DFT-PBE gives tetragonal Fe₂KAs₂ (I4/mmm) (remark: doubtful) an average volume per atom of 19.9 Å³/atom.
Experiment gives unstrained ZnSe (zinc blende, F-43m) a highest zone-centre phonon of 205 cm⁻¹ (powder, 300 K, Raman scattering). DFT-PBE predicts that ZnSe (zinc selenide) (-4.5% biaxial (001) strain at constant perpendicular cell length) (remark: without LO-TO splitting) has a highest-frequency Γ mode without LO–TO splitting of 231 cm⁻¹.
Experiment gives unstrained CuCl (P63mc) a volume of 21.25 Å³/atom (diffraction). PW91 gives wurtzite CuCl (P63mc) (-1% uniaxial strain along [1-100]) an average volume per atom of 19.9 Å³/atom.
When BP (F-43m) is measured, the shear modulus is 157 GPa (polycrystal, derived from nanoindentation modulus and X-ray bulk modulus) and the Young's modulus is 324 GPa. rev-vdW-DF2 predicts that wurtzite boron phosphide (P6₃mc) has an orientationally averaged effective hole mass (harmonic average) of 0.370 mₑ, a shear modulus (VRH average) of 163.2 GPa, an E_VRH of 366.4 GPa, an elastic constant C11 of 403.3 GPa and an elastic constant C12 of 56.65 GPa.